First-principles data

formula & symmetry & system & theory & result & lab value \\
\hline
YCu5 & F-43m & - & optB86b-vdW & cell volume per atom 14.3 Å^3/atom & YCu5 (P6/mmm): volume 14.81 Å³/atom (diffraction) \\
Ga6Se5S & P3m1 & +0.8% uniaxial strain along [1-100] & PET-OMAD-S+D3(BJ) (machine-learned potential) & min. optical phonon freq. at Γ (imag. as negative) 20.36 cm^-1 & - \\
Fe3Ni3Ga2 & Fmmm & - & PBEsol+DMFT & maximum long-time d-shell magnetic moment in the paramagnetic phase 2.308 μ_B; instantaneous d-shell moment (maximum over sites) 2.588 μ_B & - \\
NiCuAg3 & Cm & at 4 GPa & PBEsol+DMFT & maximum long-time d-shell magnetic moment in the paramagnetic phase 0.297 μ_B; instantaneous d-shell moment (maximum over sites) 0.977 μ_B; quasiparticle mass enhancement factor m*/m_b 1.754 & - \\
TiTaNbC3 & P-3m1 & - & HSE06 & bulk modulus B_0 317 GPa & - \\
MgCd2ZnSO3 & Pm & - & HSE06 & computed band gap E_g 1.71 eV & - \\
scheelite CaWO4 & - & +2.25% shear strain between [001] and [110] & HSE06 & computed E_g^dir 5.707 eV & - \\
AlBAs2 & P-4m2 & +0.5% biaxial strain in the (001) plane & PET-OMAD-S+D3(BJ) (machine-learned potential) & cell volume per atom 17.7 Å^3/atom & - \\
CaAg2In & I4/mmm & - & r²SCAN & cell volume per atom 21.5 Å^3/atom & - \\
ScInAl2N4 & R-3m & -2.4% biaxial strain in the (0001) plane & r²SCAN & computed E_g^dir 2.580 eV & - \\
KNa4CuO2Se & P4/mmm & -1.5% uniaxial strain along [001] & N12 & min. optical phonon freq. at Γ (imag. as negative) 74.29 cm^-1; mean high-frequency relative permittivity 3.487; n_∞ (orientational average) 1.867; n_e − n_o 0.030 & - \\
BaZrAsPO8 & Cm & -0.8% biaxial strain in the (001) plane & HSE06 & computed band gap E_g 6.00 eV & - \\